Computed values

Ta2Co [I4/mcm], -1% biaxial strain in the (001) plane by DFT-PBE -> cell volume per atom 15.4 Å3/atom [lab value: unstrained Ta2Co (I4/mcm): volume 15.49 Å³/atom (diffraction)]
hexagonal Laves phase TiFe2 by SevenNet-l3i5 (machine-learned potential) -> cell volume per atom 12.5 Å3/atom [lab value: volume 13.00 Å³/atom (diffraction)]
SnSi7C8 [P3m1] by HSE06@PBE -> calculated energy gap 1.75 eV
Pb2Ta2O7 [Fd-3m], on the lattice of Cd2Ta2O7 by DFT-PBEsol -> calculated energy gap 1.42 eV
Sr3ReH7 [P63/mmc], -1.5% uniaxial strain along [0001] by MACE-MPA-0 (machine-learned potential) -> cell volume per atom 15.3 Å3/atom
W3MoS7Se [P3m1] by GFN1-xTB (tight binding) -> harmonic mean of the directional hole effective masses 0.762 m_0
CdAl4As4S [R3m] by DFT-PBEsol -> lowest q = 0 optical phonon frequency ν_opt (minus sign if imaginary) 38.65 1/cm
SnGe3Se2S2 [Pm] by DFT-PBEsol -> CBM effective mass 0.22 m_0
CdSnSeTe [P4/mmm] by DFT-PBE -> formation energy -0.35 eV per atom
In2Ga2P3As [Cm] by PET-OMat-S (machine-learned potential) (remark: without LO-TO splitting) -> highest phonon wavenumber at q = 0 (without LO–TO splitting) 336 1/cm
GaAl5P3As3 [P3m1], -1% biaxial strain in the (0001) plane by DFT-PBEsol -> low-frequency dielectric constant 11.4
Sb2S3, sheet by optB88-vdW -> calculated smallest direct gap 1.363 eV
beta-tin Si [I41/amd], -1.2% uniaxial strain along [110] by PET-OMAD-S (machine-learned potential) -> lowest q = 0 optical phonon frequency ν_opt (minus sign if imaginary) 142.1 1/cm
In2GeSiO7 [Cm], +1% biaxial strain in the (010) plane by DFT-r2SCAN -> CBM effective mass 0.32 m_0
Li2TaNbO6 [R3], +3.6% biaxial strain in the (0001) plane, other dimensions held by DFT-PBE -> mean nearest-neighbor separation 1.974 Å, minimum first-shell distance around Ta 1.915 Å, d_max from Ta to its first coordination shell 2.145 Å
V3Mn3Sn2 [Amm2] by SevenNet-l3i5 (machine-learned potential) -> lowest q = 0 optical phonon frequency ν_opt (minus sign if imaginary) 80.63 1/cm
orthorhombic BaF2 [Pnma] by PBE0@PBE -> calculated energy gap 9.81 eV [lab value: BaF2 (Fm-3m): band gap 10.5 eV]
ordered Mg2Si0.5Ge0.5 [P4/mmm], -1.5% uniaxial strain along [100] by DFT-PBE (remark: without LO-TO splitting) -> highest phonon wavenumber at q = 0 (without LO–TO splitting) 316 1/cm
TaVMoC2 [R3m] by PET-OMAD-S (machine-learned potential) -> bulk modulus B0 258 GPa
CoSbS [P213] by DFT-PBEsol -> lowest q = 0 optical phonon frequency ν_opt (minus sign if imaginary) 113.0 1/cm
MgZnO2 [R3m] by DFT-PBEsol -> low-frequency dielectric constant 7.7
SrZn2Ge2 [I4/mmm], at 0.5 GPa by DFT-PBE -> cell volume per atom 20.8 Å3/atom
cristobalite-type BPO4 [I-4], -0.5% uniaxial strain along [100] by PBE+D3(BJ) (remark: doubtful) -> harmonic mean of the directional hole effective masses 3.883 m_0
CaTlVO4 [P212121] by PBE+U -> cell volume per atom 16.4 Å3/atom